We ran r²SCAN on the (11-1) MoMg15Si16O48 surface (Cm) and found that its E_surf is 0.79 J/m².
When the (11-20) surface of MgTi3Co4 (R-3m) is calculated with RPBE (remark: on (11−20), next to Co, Mg and Ti), the dissociation barrier of adsorbed N2 (RPBE) is 0.68 eV and the RPBE dissociative adsorption energy of N2 (adjacent fragments) is -1.19 eV.
When the zinc tin bismuth antimonide ZnSnBiSb (R3m) (face: (1 0 4)) is calculated with RPBE (remark: on (10−14)), the potential of zero charge (RPBE) is -0.41 V and the RPBE electric double-layer capacitance is 19.7 μF/cm².
When Co7Ge8NbTe8 (P1) is calculated with r²SCAN, the atomic volume is 18.5 Å3/atom.
When Pd72GeSi23 (P1) is calculated with r²SCAN, the ΔE_f is -0.60 eV per atom.
We ran the study of doping limits (r2SCAN, against HSE06's band edges) on Li2HfTeO6 (R3) and found that its n-type doping limit below the CBM is 1.57 eV.
In experiments on CrSb2 (Pnnm), the volume is 22.59 Å³/atom (diffraction). When marcasite-type chromium diantimonide is calculated with r²SCAN, the atomic volume is 23.4 Å3/atom.
When elpasolite GdNaCs2Br6 is calculated with r²SCAN (remark: the magnetic order is undecided), the magnetization M is 0.70 μB per atom.
We ran the study of doping limits (r2SCAN, against HSE06's band edges) on the magnesium beryllium tin arsenide MgBeSn2As4 (I-4) and found that its n-type doping limit below the CBM is -0.065 eV and its p-type Fermi-level pinning energy above the valence-band maximum is 0.29 eV.
When LaGe3 (Cmcm) is calculated with r²SCAN, the theoretical band-gap energy is 0.00 eV.
We ran r²SCAN on InCuTeS (I2_12_12_1) and found that its bulk modulus B is 59 GPa.
When the (101) surface of yttrium zinc sulfide Y2ZnS4 (Pnma) is calculated with r²SCAN, the valence band maximum below the vacuum level is 5.85 eV.
We ran r²SCAN on AuTa3O8 (P21/c) and found that its magnetization M is 0.00 μB per atom.
We ran r²SCAN on a neutral missing zinc atom in Zn2AsN3 (Cmc2_1) (Zn-rich) and found that its defect formation enthalpy ΔH_f is 4.46 eV.
We ran r²SCAN on the scandium palladium germanide ScPd5Ge (P4/mmm) and found that its atomic volume is 15.9 Å3/atom.
When Zr6P2O (C2/m) is calculated with r²SCAN, the bulk modulus B is 147 GPa.
We ran r²SCAN on inverse spinel copper cobaltite (Imma) and found that its atomic volume is 9.6 Å3/atom.
When the (211) hafnium dodecaboride surface (Fm-3m) is calculated with r2SCAN+rVV10, the E_surf is 3.23 J/m².
We ran r²SCAN on the magnesium indium tin nitride MgIn2SnN4 (I-4) and found that its magnetization M is 0.00 μB per atom.
When Bi2Te2O7 (C2/m) is calculated with HSE06, the theoretical band-gap energy is 3.61 eV.
When the (001) surface of strontium cobalt silicide SrCoSi (P4/nmm) is calculated with RPBE, the adsorption energy of atomic nitrogen at the GGA-RPBE level is -1.26 eV.
We ran r2SCAN+rVV10 on AgZnGaTe3 (Cc) and found that its bulk modulus B is 50 GPa.
We ran r²SCAN on the (110) surface of sodium calcium lutetium fluoride NaCaLuF6 (Imm2) and found that its E_surf is 0.43 J/m².
When the (211) surface of AgCuZnGeTe4 (I-4) is calculated with r²SCAN, the E_surf is 0.35 J/m².